{"formula": "β-tin Ge", "sg": "I41/amd", "xc": "PBE", "V/N [A^3/atom]": 20, "experiment": "Ge (Fd-3m): volume 22.64 Å³/atom (298 K, diffraction)"}
{"formula": "CrFe4", "sg": "C2/m", "xc": "MACE-MPA-0 (machine-learned potential)", "V/N [A^3/atom]": 12}
{"formula": "ZnSnO2", "sg": "P2_1/m, monoclinic", "xc": "rev-vdW-DF2", "V/N [A^3/atom]": 15}
{"formula": "phenacite-type germanium nitride", "case": "initial symmetry P63/m", "xc": "PBE", "V/N [A^3/atom]": 13}